Benchmark for Zr5Sn4 (P63/mcm)

Lattice constant a
- calculated, r2SCAN meta-GGA: 8.814 Å
- expt.: 8.765 Å (hexagonal Ti5Ga4-like filled Mn5Si3 type (Ti5Si4 type in paper), powder XRD)

Lattice constant c
- calculated, r2SCAN meta-GGA: 5.955 Å
- expt.: 5.933 Å (hexagonal filled Mn5Si3 type (Ti5Si4 type in paper), powder XRD)